First-principles data

## Lu4Co2Sn5 (C2/m)
HSE12s results
calculated bandgap energy: 0.00 eV

## SnClF3 (Cmcm), at a pressure of 4 GPa
PBE0 results
calculated bandgap energy: 4.54 eV

## Fe5GaSn2 (I4/mmm)
PBEsol results
calculated bandgap energy: 0.00 eV

## pyrochlore La2Sn2O7, +3% strain along [110], no Poisson relaxation
HSEsol results
calculated bandgap energy: 4.03 eV
experiment: unstrained La2Sn2O7 (cubic, Fd-3m): optical gap = 3.93 eV (hydrothermal powder, 13 nm crystallites, from absorption edge, UV-vis diffuse reflectance)

## Cu4ZnCdGe2S2Se6 (Cm)
CAM-B3LYP results
calculated bandgap energy: 3.69 eV

## InFeGaF6 (C2)
HSE06 results
remark: doubtful: the k-points may have missed a band edge, or a crossing of bands
calculated bandgap energy: 3.74 eV

## ScBiSb2S3Te3 (Pm)
LDA results
calculated bandgap energy: 0.43 eV

## cubic perovskite TlNiF3 (Pm-3m)
HSE06 results
calculated bandgap energy: 4.41 eV

## Pu2O2S (P-3m1)
LDA results
remark: doubtful
calculated bandgap energy: 0.00 eV

## BaCoSn3 (I4mm), +3.6% shear strain between [110] and [001]
PBEsol+DMFT results
calculated bandgap energy: 0.00 eV

## Zr4WC4 (I4/m)
MS1 results
calculated bandgap energy: 0.00 eV

## AgCu5P (P4/mmm), +2.4% biaxial strain in the (100) plane, other dimensions held
vdW-DF2 results
calculated bandgap energy: 0.00 eV

## In2O3 (Cmc21), (001) plane strained biaxially by -1.5%
evGW0@r2SCAN results
calculated bandgap energy: 2.98 eV
experiment: unstrained In2O3 (Ia-3): band gap = 2.8 eV (indirect)

## Cs2BaCdAs2 (P-4m2)
B1WC results
calculated bandgap energy: 0.82 eV

## Pb5HgS6 (C2/m), (001) plane strained biaxially by +1.6%
HSE06 results
calculated bandgap energy: 1.07 eV

## VCuCd2 (P4/mmm), using the VCuGa2 cell parameters
LDA (VWN) results
calculated bandgap energy: 0.00 eV

## WSSe (P3m1), (0001) plane strained biaxially by -0.75%
HSE06+D3 results
calculated bandgap energy: 1.33 eV
experiment: WSSe (R3m): optical gap = 1.84 eV (film, 1 layer, photoluminescence band centre)

## MnTe (F-43m), (111) in-plane biaxial strain of +1.5%, no out-of-plane cell relaxation
HSE06 results
remark: doubtful
calculated bandgap energy: 1.35 eV
experiment: MnTe (zincblende, F-43m): band gap = 3.2 eV (film)

## SrAg6Sn2 (P4/mmm)
rev-vdW-DF2 results
calculated bandgap energy: 0.00 eV

## Ge3SSe5 (P31m), on the lattice of Pt3SSe5
HSE06+D3(BJ) results
calculated bandgap energy: 0.00 eV

## Na2FeSnS4 (Fmm2), on the lattice of Ag2FeSnS4
HSE06 results
calculated bandgap energy: 2.25 eV
experiment: unstrained NaSn0.5Fe0.5S2 (alloy, trigonal, R-3m): band gap = 1.5 eV (powder)

## Ca2WSeO8 (P2/c)
r2SCAN+rVV10 results
calculated bandgap energy: 4.60 eV

## AgAu5Sn4Sb4 (P-1)
PBEsol results
calculated bandgap energy: 0.00 eV

## Ba2ScSe4 (I4/mmm)
PBEsol results
calculated bandgap energy: 0.00 eV

## PtZn2Al (P63/mmc)
HSE06 results
calculated bandgap energy: 0.00 eV

## Ba3PbO4 (Cmmm)
r2SCAN results
calculated bandgap energy: 2.55 eV

## InTe, sheet
LDA results
calculated bandgap energy: 1.71 eV

## NOClF4 (I4cm), at a pressure of 2 GPa
rev-vdW-DF2 results
calculated bandgap energy: 2.00 eV

## PbSn2CdS4 (P2/m)
LDA results
calculated bandgap energy: 0.00 eV

## AgAu4PdSn2 (Pm), ordering with Pm symmetry, 56% of pairs unlike
PBEsol results
calculated bandgap energy: 0.00 eV

## Zr2PdAg3Al2 (P3m1)
LDA results
calculated bandgap energy: 0.00 eV

## ordered GeS0.5Se0.5 (Pmc21)
GW (G₀W₀@PBE) results
calculated bandgap energy: 1.33 eV
experiment: GeS0.5Se0.5 (alloy, Pnma): band gap = 1.38 eV (polarised absorption and photoreflectance)